| Crystal | Space group | Case | observed | Theory | Remark | Result |
|---|---|---|---|---|---|---|
| Ti3O5 | Cmcm | - | Ti3O5 (α): formation enthalpy = -2460 kJ/mol (298 K) | DFT (r2SCAN) | - | enthalpy of formation -3.2 eV atom⁻¹ |
| MgCdTe₂ | P3m1 | - | - | r²SCAN+rVV10 | - | G 13 GPa; modulus of elasticity 35 GPa |
| ScAl₃N₄ | Cm | - | - | r²SCAN+rVV10 | - | G 89 GPa; modulus of elasticity 230 GPa |
| Zr₆ON₂ | Pnnm | - | - | DFT (r2SCAN) | - | G 93 GPa; modulus of elasticity 234 GPa |
| Cs3Hg4 | Immm | (112) surface | - | r²SCAN+rVV10 | perhaps lowered by a distortion | γ_surf 0.2 J m-2 |
| Sr₂GeSe₄ | P2₁/m | - | Sr2GeSe4 (Ama2): band gap = 2.0 eV (optical) | hybrid DFT (HSE06) | - | theoretical smallest direct band-gap energy Eg,dir 2.30 eV; theoretical E_gap with SO coupling 2.20 eV |
| Cs₂SnTe₄ | Pnma | - | - | r²SCAN+rVV10 | - | energy cost of the most favourable interchange of two atoms of different species 1.05 eV |
| Sc₃TiN₄(201) slab | Cmmm | - | - | RPBE | on (201), O next to Sc, H to N | E_ads(dissociated H₂O, adjacent fragments, RPBE) -0.59 eV |
| K₄V₂O₇ | C2/m | - | - | DFT (r2SCAN) | - | average volume per atom 17 Å³ per atom |
| Mg₃V₂O₈(010) slab | Cmce | - | - | DFT (r2SCAN) | - | energy of adsorption of H₂O -1.08 eV |
| Tb₆HgSe₄ | Cmcm | neutral Se vacancy, Se-rich | - | r²SCAN+rVV10 | - | E_f 4.5 eV |
| Rb₂HgGeTe₄ | I-42m | - | - | r²SCAN+rVV10 | - | compression modulus 21 GPa |